At the DFT-LDA level, monoclinic WMo₃Se₁₂ (Pm) (remark: doubtful: it includes the strain energy of another functional's geometry) shows an E_f of 0.01 eV/atom.

According to PET-OMAD-S (machine-learned potential), orthorhombic CsSnClI₂ (Pmmm) has a lowest optical-branch frequency at the BZ center (negative for an imaginary mode) of -44.04 cm^-1.

According to PET-OMat-S (machine-learned potential), hexagonal Ti₆FeTeS (P-6) has an E_f of -0.58 eV/atom.

According to HSE, a two-dimensional (2D) nanosheet of GeBi₂Te₄ (+1% uniaxial strain along a shortest lattice vector) (remark: doubtful: the k-points may have missed a band edge, or a crossing of bands) has a theoretical VBM–CBM gap of 1.34 eV.

According to rev-vdW-DF2, tetragonal CdSnO₂ (P4/nmm) (at 2 GPa) has a mean atomic volume of 15.6 A^3/atom.

At the r²SCAN level, tetragonal VWO₅ (I4mm) (at 5 GPa) shows an average DOS within approximately ±0.2 eV of the Fermi level of 0.302 states/eV per atom.

According to GGA-PBEsol, cubic ZrCu₂Ag (Fm-3m) (remark: without LO-TO splitting) has a maximum zone-center phonon frequency (no LO-TO splitting) of 215 cm^-1.

According to GGA-PBE, tetragonal LuSi₂NbO₈ (I-4m2) has an orientationally averaged effective hole mass (harmonic average) of 3.084 mₑ.

At the PBEsol+SOC level, SnCdS2 (P4/mmm) shows a theoretical VBM–CBM gap of 0.00 eV.

According to GGA-PBE, tetragonal CoRh (P4/mmm) (at 12 GPa) has a theoretical VBM–CBM gap of 0.00 eV.

According to r²SCAN, monoclinic PtNiGeSi (P2₁/m) (-1.5% uniaxial strain along [010]) has an average DOS within approximately ±0.2 eV of the Fermi level of 0.348 states/eV per atom, a total energy per atom referenced to zero strain of 1.310 meV/atom and an applied uniaxial stress (σ > 0 for tension) of -2.042 GPa.

According to PBE+D3(BJ), rhombohedral InGaS₂ (R3m) has a theoretical VBM–CBM gap of 0.95 eV.

According to MACE-MPA-0 (machine-learned potential), rhombohedral NaInS₂ (R-3m) has a mean atomic volume of 21.5 A^3/atom. In the lab, it shows a volume of 20.76 Å³/atom (diffraction).

According to GGA-PBEsol, orthorhombic CsGeClI₂ (Pmmm) has an orientationally averaged effective hole mass (harmonic average) of 0.335 mₑ, a Voigt–Reuss–Hill shear modulus of 11.54 GPa, a VRH-averaged elastic modulus E of 29.44 GPa, an isotropic Poisson ratio (VRH) of 0.276 and a longitudinal wave velocity of the polycrystalline aggregate of 2.864 km s⁻¹.

According to GGA-PBE, Ta5FeBi3 (P63/mcm) has a mean atomic volume of 19.9 A^3/atom.

According to PET-OMat-S (machine-learned potential), tetragonal copper bismuth oxide (I4/mmm) has a mean atomic volume of 14.0 A^3/atom. In the lab, Bi2CuO4 (P4/ncc) shows a volume of 14.96 Å³/atom (30 K, diffraction).